Calculations on InTe (I4/mcm) with PBEsol (remark: without LO-TO splitting) yield a highest Γ-point phonon frequency of 183 cm-1.

Calculations on CdSnO2 (cadmium tin oxide) (I4mm) with PBE+D3(BJ) yield a theoretical band-gap energy of 0.67 eV.

Calculations on a 2D form of GeSe with r²SCAN (remark: without LO-TO splitting) yield a highest Γ-point phonon frequency of 286 cm-1.

With PBEsol, we obtain for CuBa2TeSe6 (I4/m) (under 1.5 GPa pressure) a theoretical band-gap energy of 0.00 eV.

Calculations on 3C-SiC (F-43m) with SevenNet-0 (machine-learned potential) yield a cell volume per atom of 10.5 Å3/atom. Experiment gives it a volume of 10.35 Å³/atom (diffraction).

With PBEsol, we obtain for HfMo2N3 (hafnium molybdenum nitride) (P-3m1) a D(E) averaged from about 0.4 eV below to about 0.4 eV above EF of 0.360 states/eV per atom and an E − E(P-6m2 ordering) of -16.89 meV per atom.

Calculations on LiNbO3 (lithium niobium oxide) (C2/m) with PBE (remark: doubtful: it includes the strain energy of another functional's geometry) yield a total energy with respect to the R-3c structure of 8.99 meV per atom.

With PBE, we obtain for Mg4CdO5 (R-3m) an effective mass of electrons of 0.39 m₀.